At the r²SCAN level, zinc-blende CdTe in F-43m (-1% (110) biaxial strain) (remark: without LO-TO splitting) shows an ω_max(Γ) of 139 cm-1. Experimentally, unstrained CdTe (F-43m) has a highest zone-centre phonon of 141 cm⁻¹ (Raman scattering).
At the GGA-PBEsol level, Cd4Zn2Se2Te3S in P1 (+1% biaxial strain in the (100) plane) (remark: without LO-TO splitting) shows an ω_max(Γ) of 276 cm-1.
According to GGA-PBEsol, triclinic ZnGa2STe2Se in P1 (-1.6% (100) biaxial strain) (remark: without LO-TO splitting) has an ω_max(Γ) of 319 cm-1.
At the MACE-MPA-0 (machine-learned potential) level, rhombohedral Ge7Si3 in R3m (+2.4% (11-20) biaxial strain, out-of-plane dimension fixed) (remark: without LO-TO splitting) shows an ω_max(Γ) of 354 cm-1.
According to HSE, chalcopyrite ZnGeN2 (remark: without LO-TO splitting) has an ω_max(Γ) of 788 cm-1. Measurements on ZnGeN2 (Pna21) find a highest zone-centre phonon of 785.9 cm⁻¹ (single crystal, polarized micro-Raman).
At the r²SCAN level, orthorhombic InBPSb in Pmm2 (remark: without LO-TO splitting) shows an ω_max(Γ) of 764 cm-1.
According to AM05, hexagonal CaCuSb in P63/mmc (keeping the CaCuAs lattice) (remark: without LO-TO splitting) has an ω_max(Γ) of 298 cm-1.
At the r²SCAN level, tetragonal Hf4PdHg in P4/mmm (remark: without LO-TO splitting) shows an ω_max(Γ) of 165 cm-1.
At the PET-MAD-S 1.6 (machine-learned potential) level, C11b MoGe2 ([001], [100] shear strain component = +1.5%) (remark: without LO-TO splitting) shows an ω_max(Γ) of 252 cm-1.
According to GFN1-xTB (tight binding), Pt7Sb in Fm-3m (remark: without LO-TO splitting) has an ω_max(Γ) of 196 cm-1.
According to PET-OMAD-S (machine-learned potential), CdHgS2 in P3m1 (remark: without LO-TO splitting) has an ω_max(Γ) of 290 cm-1.
At the GGA-PBEsol level, cubic MgLaRh4 in F-43m (remark: without LO-TO splitting) shows an ω_max(Γ) of 274 cm-1.
According to GGA-PBEsol, AlHI in Immm (on the lattice of InHI) (remark: without LO-TO splitting) has an ω_max(Γ) of 4096 cm-1.
At the HSE level, Ga2AlPSb2 in Imm2 (remark: without LO-TO splitting) shows an ω_max(Γ) of 385 cm-1.
At the vdW-DF-cx level, monoclinic PdAlF6 in C2/m (remark: without LO-TO splitting) shows an ω_max(Γ) of 646 cm-1.
According to GGA-PBEsol, trigonal Sr3NbSn2O9 in P-3m1 (keeping the Ba3NbSn2O9 lattice) (remark: without LO-TO splitting) has an ω_max(Γ) of 694 cm-1.
According to HISS, tetragonal Bi2O2Se in I4/mmm (+3% (100) biaxial strain, out-of-plane dimension fixed) (remark: without LO-TO splitting) has an ω_max(Γ) of 423 cm-1.
According to GFN1-xTB (tight binding), rhombohedral AgBr3 in R-3m (remark: without LO-TO splitting) has an ω_max(Γ) of 201 cm-1.
According to GGA-PBEsol, K3RbS2 in P-4m2 (at 0.5 GPa) (remark: without LO-TO splitting) has an ω_max(Γ) of 190 cm-1.
At the GGA-PBEsol level, tetragonal HfTe in I41md ([110], [001] shear strain component = +4.5%) (remark: without LO-TO splitting) shows an ω_max(Γ) of 192 cm-1.
At the rVV10 level, monoclinic BiSbSTeSe in Cm (remark: without LO-TO splitting) shows an ω_max(Γ) of 216 cm-1.
According to GGA-PBEsol, orthorhombic NaNbS3 in Amm2 (remark: without LO-TO splitting) has an ω_max(Γ) of 419 cm-1.
According to HISS, chalcopyrite ZnSiN2 (+2% (110) biaxial strain, out-of-plane dimension fixed) (remark: without LO-TO splitting) has an ω_max(Γ) of 897 cm-1.
According to r²SCAN, ZrTaRh2 in P4/mmm (remark: without LO-TO splitting) has an ω_max(Γ) of 189 cm-1.
According to MACE-MPA-0 (machine-learned potential), cubic Na2LiSb in F-43m (remark: without LO-TO splitting) has an ω_max(Γ) of 251 cm-1.
At the rVV10 level, monoclinic LiScBr4 in P2/m (remark: without LO-TO splitting) shows an ω_max(Γ) of 310 cm-1.
At the MACE-MPA-0 (machine-learned potential) level, hexagonal Sc3GaN in P63/mmc (remark: without LO-TO splitting) shows an ω_max(Γ) of 594 cm-1.
According to MACE-MPA-0 (machine-learned potential), GeSiC in P3m1 (-3% uniaxial strain along [0001]) (remark: without LO-TO splitting) has an ω_max(Γ) of 673 cm-1.
According to r²SCAN, Pt5Cd in C2/m (on the lattice of Pt5Zn) (remark: without LO-TO splitting) has an ω_max(Γ) of 225 cm-1.
At the rigid-ion Morse (force field) level, Li2SnO3 in Cmmm (+2.4% uniaxial strain along [100]) (remark: without LO-TO splitting) shows an ω_max(Γ) of 754 cm-1.
At the MACE-MPA-0 (machine-learned potential) level, Mg2Zr3Cu in P4/mmm (remark: without LO-TO splitting) shows an ω_max(Γ) of 223 cm-1.
According to GGA-PBEsol, tetragonal ScTiNi2 in P4/mmm (remark: without LO-TO splitting) has an ω_max(Γ) of 275 cm-1.